{"compound": "CaRuO3", "space_group": "Cmcm", "method": "MGGAC", "remark": "doubtful: a missing or small moment may come from starting with too little spin, or none", "density of states within about 0.4 eV of the Fermi level [states/eV per atom]": 0.591}
{"compound": "Rb2MnI5Br", "space_group": "I4mm", "method": "PET-OMat-S (machine-learned potential)", "remark": "without LO-TO splitting", "top optical phonon [cm-1]": 231}
{"compound": "ScNaTe2", "space_group": "R3m", "system": "using the ScAgTe2 cell parameters", "measured": "unstrained ScNaTe2 (R-3m): band gap = 1.2 eV (powder, optical absorption)", "method": "r2SCAN meta-GGA", "calculated band gap [eV]": 1.36}
{"compound": "CaNi2GaSi", "space_group": "I4mm", "method": "r2SCAN meta-GGA", "volume [Å³/atom]": 15.9}
{"compound": "B2 IrAl", "space_group": "Pm-3m", "method": "HSE06 hybrid DFT", "remark": "without LO-TO splitting", "top optical phonon [cm-1]": 293}
{"compound": "Zr2N", "space_group": "I41/amd", "system": "+4.5% biaxial strain in the (001) plane, other dimensions held", "method": "HSE06 hybrid DFT", "remark": "without LO-TO splitting", "top optical phonon [cm-1]": 519}
{"compound": "LaNi4Ge", "space_group": "Cmmm", "method": "DFT (PBEsol)", "remark": "without LO-TO splitting", "top optical phonon [cm-1]": 291}
{"compound": "Al2NP", "space_group": "Pmc21", "system": "under uniaxial strain of -4.5% in the [010] direction, other dimensions fixed", "method": "WC", "energy relative to the unstrained cell [meV/atom]": 19.56, "uniaxial stress, positive in tension [GPa]": -9.457}